Formula  Space group  System  Theory  Remark  Mean atomic volume [A^3/atom]  expt.
SrCu2O3  Cmmm  -  r2SCAN meta-GGA  -  13.2  -
MgH2MoO5  P-1, No. 2  -  DFT (PBE)  -  12.2  volume 11.79 Å³/atom (diffraction)
DyZrFeSn4  Cmcm, No. 63  -  DFT (PBE)  -  22.9  -
Ca2ZnO3  P-6m2, No. 187  -  SevenNet-0 (machine-learned potential)  -  15.1  -
NbMoS3Se  P3m1  at 0.5 GPa  PBE+D3(BJ)  -  18.4  -
ordered InP0.25As0.75  P-4m2, No. 115  -  PBE+D3(BJ)  -  28.0  -
GaAl2Sb3  Imm2, No. 44  -  PET-MAD-S 1.6 (machine-learned potential)  -  29.3  -
ordered Cd0.5Zn0.5Te  P-4m2, No. 115  under biaxial strain of -2.4% in the (110) plane  r2SCAN meta-GGA  -  31.2  -
rock-salt rubidium chloride  -  -  PBE+D3(BJ)  -  36.1  volume 35.63 Å³/atom (diffraction)
ordered W0.125Mo0.875N  P-6m2, No. 187  +1% uniaxial deformation along [0001]  DFT (PBEsol)  -  9.9  -
HgGa2S4  Fmm2  -  DFT (PBEsol)  -  21.9  HgGa2S4 (I-4): volume 22.21 Å³/atom (diffraction)
zinc-blende boron phosphide  F-43m, No. 216  under biaxial strain of -3% in the (001) plane  DFT-LDA  -  10.8  unstrained BP (F-43m): volume 11.68 Å³/atom (diffraction)
CdAgCu2  P4/mmm, No. 123  -  DFT (PBE)  doubtful: it relaxed to a cell whose proportions differ from the given one's by over 8%  15.4  -
LiRuIn2  Fm-3m  -  PBEsol+SOC  -  16.6  volume 16.69 Å³/atom (diffraction)
cubic barium titanate  Pm-3m, No. 221  -3.6% uniaxial deformation along [110]  r2SCAN meta-GGA  -  12.5  unstrained BaTiO3 (Pm-3m): volume 13.14 Å³/atom (298 K, diffraction)
Ba2RuNbO6  Fm-3m, No. 225  -  revPBE  -  13.8  -
CoZnO2  P3m1, No. 156  P3m1-type order, 17% pairs of dissimilar atoms  DFT (PBEsol)  -  11.5  -
CdAl11  Amm2  -  DFT (PBEsol)  -  16.8  -
MgCdZnO3  P3m1, No. 156  -0.75% uniaxial deformation along [1-100]  CHGNet 0.3.0 (machine-learned potential)  -  11.1  -
scandium tantalate  P-4m2, No. 115  -  DFT (PBEsol)  -  10.4  -
zinc-blende aluminum arsenide  -  under biaxial strain of -4.5% in the (001) plane  DFT (PBE)  -  22.4  unstrained AlAs (F-43m): volume 22.67 Å³/atom (diffraction)
CoPt2RuSi4  Pm, No. 6  P = 3 GPa  DFT (PBEsol)  -  13.4  -
PbCd5S2Se4  Cm, No. 8  -0.75% uniaxial deformation along [010]  DFT (PBEsol)  -  28.4  -
Na2Sb4O11  R-3c, No. 167  under biaxial strain of -1% in the (10-10) plane  PET-OMat-S+D3(BJ) (machine-learned potential)  -  11.9  -
Au5Sn  R32, No. 155  -  DFT (PBEsol)  -  17.9  volume 17.88 Å³/atom (diffraction)
ordered Sn0.75Ge0.25S0.5Se1.5  P-3m1, No. 164  under biaxial strain of +0.8% in the (0001) plane  DFT-LDA  -  23.0  -
CrMn2Ni3P3  Amm2, No. 38  under biaxial strain of -3% in the (010) plane  PET-OMat-S (machine-learned potential)  -  11.1  -
Co3NiSn4  R3  -  DFT (PBEsol)  -  15.5  -
HfTiO4  P21  -  DFT (PBEsol)  -  10.4  -
Pb4Ge5C  R3m, No. 160  -  PET-MAD-S 1.6 (machine-learned potential)  -  28.1  -
CoNiGe2  Pmc21  -  MACE-MPA-0 (machine-learned potential)  -  13.5  -
CoAg2Al  P3m1, No. 156  P = 10 GPa  DFT (PBEsol)  -  13.6  -